Computed values

TaYO4 in Cmc21, orthorhombic by optPBE-vdW -> formation energy -3.45 eV/atom [experimental value: TaYO4 (M' monoclinic, P2/c): formation enthalpy -2067 kJ/mol, or -3.571 eV/atom (powder, 298 K, oxide melt solution calorimetry with literature oxide enthalpies)]
W2MoVTe8 in P3m1 by DFT (LDA) -> largest spin moment on one atom 0.702 μB